Simulation summary

TeBr4 (I41/amd)
functional: r2SCAN+D3(BJ)
volume per atom: 34 Å³/atom

β-tellurium dioxide (No. 61)
functional: PET-OMat-S+D3(BJ) (machine-learned potential)
volume per atom: 15 Å³/atom
measured: volume = 15.36 Å³/atom (diffraction)

Pd7Tl (Fm-3m)
functional: GFN1-xTB (tight binding)
volume per atom: 17 Å³/atom

Ga1 S3 Sb3 Te3 (No. 6), uniaxial [010] strain of -0.5%
functional: PET-OMat-S+D3(BJ) (machine-learned potential)
volume per atom: 26 Å³/atom

Fe5Pt4Ni4 (I4/m), at 4 GPa
functional: EAM (force field)
volume per atom: 12 Å³/atom

Cu1 Li1 N1 (No. 31)
functional: SevenNet-0 (machine-learned potential)
remark: doubtful: it relaxed to a cell whose proportions differ from the given one's by over 8%
volume per atom: 11 Å³/atom

PdCu2Si (I4/mmm)
functional: PBEsol
volume per atom: 12 Å³/atom

Heusler TiCo₂Al (No. 225)
functional: r2SCAN
volume per atom: 12 Å³/atom

Ag2 Al5 Ta1 (No. 139)
functional: PET-OMat-S (machine-learned potential)
volume per atom: 17 Å³/atom

Ge2 Nb2 Ti1 (No. 127)
functional: PET-OMat-S (machine-learned potential)
volume per atom: 17 Å³/atom

CdI2-type hafnium ditelluride
functional: optB88-vdW
volume per atom: 32 Å³/atom

Mo1 Te8 Ti1 W2 (No. 156), uniaxial [11̄00] strain of +0.8%
functional: r2SCAN+rVV10
volume per atom: 26 Å³/atom